Computed values

Crystal; Space group; System; measured; Functional; Calculated bandgap [eV]
cubic strontium titanium trioxide; Pm-3m, cubic; -3% equibiaxial strain in (001); unstrained SrTiO3 (perovskite, Pm-3m): band gap = 3.3 eV; LAK; 2.38